Simulation summary

When AlN (P63mc) is measured, the ionisation energy is 9.5 eV (air-exposed epitaxial film, unchanged after sputter and anneal, synchrotron ARUPS). According to r2SCAN+D3(BJ), 2H-AlN (10-10) (5.4-Å-thick slab) has a valence band maximum below the vacuum level of 5.9 eV. According to PBEsol, a neutral In vacancy in hexagonal In2GaAlO6 [P-6m2, #187] (30-site supercell, all Δμ = 0 relative to the elemental phases) (remark: doubtful) has a formation energy E_f of 8.9 eV. According to MACE-MPA-0 (machine-learned potential), monoclinic HfZrO4 (0 1 0) [Pc, #7] (5.2-Å-thick slab) has a γ_surf of 0.8 J/m2. According to LDA (VWN), orthorhombic PdPtSiGe [Pmc21, #26] (remark: doubtful: it includes the strain energy of another functional's geometry) has an enthalpy of mixing ΔH_mix from the Pmc21 end members PdPtGe2 and PdPtSi2 of 5.451 meV/atom. At the PBEsol level, monoclinic In2Al2P3As [Cm, #8] shows a maximum phonon frequency at Γ (simulation cell) of 426.8 1/cm. At the PBE level, an Al dopant on a Ni site in tetragonal RuCoNi2Si8 [P4/mmm, #123] (1 in every 4 substituted) shows an a of 5.563 Å, a lattice parameter c of 5.484 Å, an average distance from the impurity site to the 8 nearest atoms of 2.570 Å and a relative variation of the volume per atom of 3.414 %. At the PBEsol level, Ta5Nb [P2/m] shows a shortest nearest-neighbor distance of 2.829 Å. At the PBE+D3(BJ) level, rhombohedral CdSnP2 (11-20) [R3m, #160] (8.5-Å-thick slab) shows a valence band maximum below the vacuum level of 5.1 eV. At the CHGNet 0.3.0 (machine-learned potential) level, δ′-NbN (10-10) [P63/mmc, #194] (10.2-Å-thick slab) shows a γ_surf of 0.7 J/m2. According to PBEsol, the (001) surface of CaAg [Cmcm] (13.7 Å film) has a computed bandgap of 0.0 eV. At the PBEsol level, a 2D sheet of In4Se3S (remark: doubtful) shows a valence band maximum below the vacuum level of 6.1 eV. According to LDA, hcp Li [P63/mmc, #194] has an average DOS within approximately ±0.4 eV of the Fermi level of 0.447 states/eV per atom. As measured, Na2ZnGeO4 (Pc) has a volume of 13.26 Å³/atom (diffraction). At the SevenNet-l3i5 (machine-learned potential) level, monoclinic Na2ZnGeO4 [C2/m, #12] shows a cell volume per atom of 11 Å^3/atom. At the PBEsol level, tetragonal CuAl3 (1 1 0) [P4/mmm, #123] (9.8-Å-thick slab) (remark: doubtful: the k-mesh, or the interpolation on it, may be too coarse) shows an average DOS within approximately ±0.2 eV of the Fermi level of 0.412 states/eV per atom. At the MACE-MPA-0 (machine-learned potential) level, trigonal Tl6Al5GaS3Se9 [P31m, #157] (remark: doubtful: it includes the strain energy of another functional's geometry) shows a formation enthalpy of -0.4 eV atom⁻¹. At the vdW-DF-C09 level, an I dopant on a S site (site 1 of 3) in trigonal Pt4S3Se5 [P3m1, #156] (1 in every 9 substituted) (remark: doubtful: it includes the strain energy of another functional's geometry) shows a substitution energy E_sub of 0.7 eV.